GGA-PBE gives AgTlSe2 (P3m1, no. 156) a bulk modulus B0 of 38 GPa.
GGA-PBEsol predicts that cubic BiGaO3 has a VRH Poisson's ratio of 0.281, a polycrystalline longitudinal sound velocity of 5.811 km/s, a vt (polycrystal) of 3.205 km/s and a θD^el of 471.9 K.
GGA-PBEsol predicts that Pd6Ge2Si (P-62c, no. 190) (remark: doubtful: it includes the strain energy of another functional's geometry) has a formation energy from the elements of -0.59 eV atom⁻¹.
GGA-PBEsol predicts that ThCN (C2/m) (+1% biaxial strain in the (100) plane) (remark: doubtful: the cell isn't fully relaxed) has a strain energy per atom of 0.856 meV atom⁻¹ and a direction-averaged in-plane stress σip (positive for tension) of 0.952 GPa.
SevenNet-l3i5 (machine-learned potential) gives Ge3Si3N8 (P-6, no. 174) (under biaxial strain of +2% in the (0001) plane) a strain energy per atom of 12.25 meV atom⁻¹ and a direction-averaged in-plane stress σip (positive for tension) of 8.223 GPa.
GGA-PBEsol gives KGaSiO4 (P6_3, no. 173) an atomic volume of 14.8 Å³/atom.
PET-MAD-S 1.6 (machine-learned potential) gives BaSrTi2O6 (P4/mmm) (-1% uniaxial strain along [001]) an atomic volume of 12.3 Å³/atom.
LDA predicts that CuO2 (Cmcm) (at 20 GPa) has an atomic volume of 7.9 Å³/atom. When CuO2 (Fmmm) at ambient pressure is measured, the volume is 18.93 Å³/atom (diffraction).
rSCAN predicts that MgZn5Te6 (Cm, no. 8) has a calculated direct band gap of 1.657 eV.
GFN1-xTB (tight binding) gives wurtzite GaAs (P63mc) a min. optical phonon freq. at Γ (imag. as negative) of 46.75 1/cm.
GGA-PBE predicts that Cs4GaNbBr12 (R-3m) (+0.5% uniaxial strain along [1-100]) has a mean transverse strain ε_trans of -0.141 %.
MACE-MPA-0 (machine-learned potential) predicts that MgMnTi4O8 (F-43m, no. 216) has a min. optical phonon freq. at Γ (imag. as negative) of 103.2 1/cm.